DFT results

* LaGaO₃ (space group Pm3̄m): HSE06 hybrid DFT calculated electronic band gap 4.74 eV; vs observed: LaGaO3 (Pnma): band gap = 4.4 eV
* CsCdIn₃ (space group I4mm): r²SCAN+rVV10 compression modulus 31 GPa
* NbSe₂I₂ (space group C2/m): phonons at Γ and the response to a field (r²SCAN+rVV10) static permittivity entered in the AMSET transport calculation 7.6, effective polar-optical-phonon (POP) energy 18 meV
* Mn₅Co₆Ga (space group P3̄m1): r2SCAN meta-GGA net spin moment 0.00 μB per atom
* Mn₄FeGa (space group Amm2): r2SCAN meta-GGA (remark: the magnetic order is undecided) maximum local moment m_max 3.70 Bohr magnetons, volume magnetization μ0M 0.00 T, magnitude of the spin polarisation P at the Fermi energy 0.00 %, ferromagnetic stabilization energy relative to the lowest competing magnetic order -71 meV per magnetic atom
* Pd₃InSn (space group Cmcm): r2SCAN meta-GGA E_form -0.49 eV per atom
* Ta2MnFe3 (space group P63/mmc), (11-23) surface: r2SCAN meta-GGA surface energy 2.91 J/m2
* shandite (Ni₃Pb₂S₂): r2SCAN meta-GGA Fermi velocity (RMS average) 2.33 10⁵ m/s, intraband plasma frequency for a-axis polarisation 2.09 eV, b-axis plasma energy ħω_p 2.09 eV, c-axis plasma frequency 1.91 eV
* La₂GeS (space group I4₁/amd): Boltzmann equation in r²SCAN (remark: without scattering by electrons; metallic, and in good metals electrons carry most of the heat; the lattice part leaves out scattering by electrons, so may be too high) κph anisotropy ratio (max/min, 300 K, r2SCAN-BTE) 1.19, lattice thermal conductivity along the least conductive direction at 300 K (BTE, r2SCAN) 8.75 W/m-K, mean phonon thermal conductivity at 300 K calculated with the r2SCAN functional 9.88 W/m-K
* Sr₂P₆O₁₇ (space group P2₁): r2SCAN meta-GGA E_form -2.57 eV per atom
* ordered SnSe₀.₂₅S₀.₇₅ (space group P1̄): HSE06, on the structure from r²SCAN+rVV10 optical dielectric constant ε∞ calculated with HSE06 12.60
* LuWO₄ (space group P2/c): Boltzmann equation in r²SCAN+U (remark: without scattering by spins) lattice thermal conductivity anisotropy κ_max/κ_min at 300 K (r2SCAN+U) 1.8, smallest principal value of the r2SCAN+U lattice thermal conductivity tensor at 300 K 4.53 W/m-K, directionally averaged κL at 300 K (BTE, r2SCAN+U) 6.61 W/m-K
* GdNiC₂ (space group Amm2): r2SCAN meta-GGA compression modulus 161 GPa
* Ca₆SnO₈ (space group Fm3̄m): Boltzmann equation in r²SCAN off-diagonal fraction κOD/κL at 300 K (BTE, r2SCAN) 4.38 %, κph anisotropy ratio (max/min, 300 K, r2SCAN-BTE) 1.00, smallest principal value of the lattice thermal conductivity tensor at 300 K calculated with the r²SCAN functional 8.70 W/m-K, r2SCAN Boltzmann-equation mean phonon linewidth relative to frequency at 300 K 1.66 %, average κL at 300 K (BTE, r2SCAN) 8.66 W/m-K
* LaYO₂(O₂) (space group Cm): r2SCAN meta-GGA atomic volume 14.1 Å³/atom
* Ba₃Ga₄O₉ (space group P1̄): HSE06 hybrid DFT net spin moment 0.00 μB per atom